DFT results

PET-OMAD-S (machine-learned potential) predicts that palladium ditelluride (PdTe2) (P-3m1, trigonal) has a volume of 23.8 Å³/atom. Experimentally, it has a volume of 23.90 Å³/atom (113 K, diffraction).
GGA-PBEsol gives hexagonal close-packed titanium a volume of 16.7 Å³/atom. In experiments on it, the volume is 17.66 Å³/atom (diffraction).
GGA-PBE predicts that Ga2AlN3 (P3m1) has a volume of 11.7 Å³/atom.
GGA-PBE gives ordered Cd0.75Hg0.25S (Cm, monoclinic) a volume of 26.5 Å³/atom.
PET-OMAD-S (machine-learned potential) predicts that Al4AsP3 (P-43m) has a volume of 21.0 Å³/atom.
PBEsol+D3(BJ) predicts that Cu3OI (Pm-3m) has a volume of 14.0 Å³/atom.
GGA-PBEsol gives SiTiN2 (R-3m) a volume of 8.4 Å³/atom.
GGA-PBEsol gives ordered CuAl0.5In0.5Te2 (I-4, tetragonal) a volume of 28.2 Å³/atom.
DFT-LDA gives Y3PbC (Pm-3m, cubic) a volume of 22.2 Å³/atom.
GGA-PBEsol gives In2GaN3 (P-3m1, trigonal) (+3% biaxial strain in the (0001) plane) a volume of 12.0 Å³/atom.
r2SCAN meta-GGA gives rhombohedral antimony (R-3m, rhombohedral) (-1% biaxial strain in the (10-10) plane) a volume of 31.2 Å³/atom. In the lab, unstrained Sb (R-3m) shows a volume of 29.96 Å³/atom (4 K, diffraction).
vdW-DF-cx predicts that zinc-blende TiC (F-43m) has a volume of 13.0 Å³/atom. Experimentally, TiC (Fm-3m) has a volume of 10.13 Å³/atom (diffraction).
GGA-PBE gives ordered In0.5Al0.5P (P-4m2, tetragonal) a volume of 23.5 Å³/atom.
PET-OMat-S (machine-learned potential) predicts that zincblende zinc(II) oxide (+2% biaxial strain in the (111) plane) has a volume of 12.7 Å³/atom. As measured, unstrained ZnO (P63mc) has a volume of 11.80 Å³/atom (diffraction).
GGA-PBEsol predicts that hcp yttrium (at 1 GPa) has a volume of 30.5 Å³/atom. In experiments on Y (P63/mmc) at ambient pressure, the volume is 33.79 Å³/atom (diffraction).
MS2 predicts that potassium iodide (KI) (Fm-3m, cubic) (at 4 GPa) has a volume of 36.5 Å³/atom. Experimentally, KI (Fm-3m) at ambient pressure has a volume of 43.78 Å³/atom (diffraction).
r2SCAN meta-GGA predicts that chalcopyrite CuTlTe2 has a volume of 31.4 Å³/atom.
LDA+SOC predicts that indium(III) phosphide (InP) has a volume of 24.8 Å³/atom. In the lab, it shows a volume of 25.41 Å³/atom (diffraction).
GGA-PBEsol predicts that TaMoW2 (P4/mmm, tetragonal) has a volume of 16.0 Å³/atom.
DFT-LDA predicts that GeSiC2 (P-4m2) has a volume of 10.9 Å³/atom.
GGA-PBEsol predicts that VNbCB (R3m, rhombohedral) has a volume of 10.3 Å³/atom.
GGA-PBEsol predicts that HfNbCSi (P4/mmm, tetragonal) has a volume of 14.6 Å³/atom.
GGA-PBE gives 3C-SiC (F-43m) a volume of 10.5 Å³/atom. As measured, SiC (F-43m) has a volume of 10.35 Å³/atom (diffraction).
GGA-PBEsol predicts that YMgGe (P63/mmc, hexagonal) has a volume of 21.0 Å³/atom.
GGA-PBEsol predicts that calcite-type aluminum orthoborate (R-3c, rhombohedral) has a volume of 7.9 Å³/atom. As measured, it has a volume of 7.91 Å³/atom (diffraction).
DFT-LDA gives Ti2Cd (I4/mmm, tetragonal) a volume of 17.0 Å³/atom. As measured, it has a volume of 18.36 Å³/atom (diffraction).
PET-OMAD-S (machine-learned potential) gives Y4PS3 (Pm-3m) a volume of 20.7 Å³/atom.
GGA-PBEsol gives rock-salt RbI (Fm-3m) a volume of 48.6 Å³/atom. As measured, it has a volume of 49.47 Å³/atom (diffraction).
PET-OMAD-S (machine-learned potential) gives Cr3Mo (Fm-3m, cubic) a volume of 12.2 Å³/atom.
GGA-PBEsol gives ScPbSe2 (P4/mmm, tetragonal) a volume of 24.3 Å³/atom.
GGA-PBEsol predicts that NbRuNiSi2 (I-4m2, tetragonal) has a volume of 13.6 Å³/atom.
rev-vdW-DF2 predicts that potassium peroxide (KO) (P63/mmc, hexagonal) has a volume of 17.9 Å³/atom. As measured, KO (Cmce) has a volume of 19.10 Å³/atom (diffraction).